Simulation summary

N-Nb2O5 (space group C2/m), -1.2% biaxial strain in the (001) plane by hybrid DFT (HSE06) -> longest distance from O to its first shell of neighbours 1.986 Å, strain normal to the (001) plane 0.556 %
Li4TeO5 (space group I4/m) by DFT (r2SCAN) (remark: doubtful) -> hole mass (harmonic mean over directions) 3.625 m_e
Rb2MnFeC6N6 (space group Fm-3m), on the lattice of Cs2MnFeC6N6 by DFT (r2SCAN) (remark: doubtful: a control may not isolate what it is meant to, or may not be quite as described) -> magnetic moment 0.31 μB/atom
ZnAlSbSe (space group R3m) by hybrid DFT (HSE06) -> electron effective mass 0.14 m_e
SnCdTeSe (space group P4/mmm), at 3 gigapascals by OFR2 -> calculated band gap 0.00 eV
Cs2HgSe2 (space group C2/m) by MN12-SX -> calculated band gap 1.97 eV [experiment: Cs2HgSe2 (Pbam): band gap = 2.9 eV (powder, diffuse reflectance)]
TaZn8 (space group I4/mmm) by DFT (r2SCAN) -> volume 14.9 Å³/atom
BaSrPb2Zn2N4 (space group Amm2), on the lattice of BaSrCa2Zn2N4 by DFT (r2SCAN) -> mean distance to the nearest neighbour 2.081 Å, mean distance from the Pb site to its first shell of neighbours 2.636 Å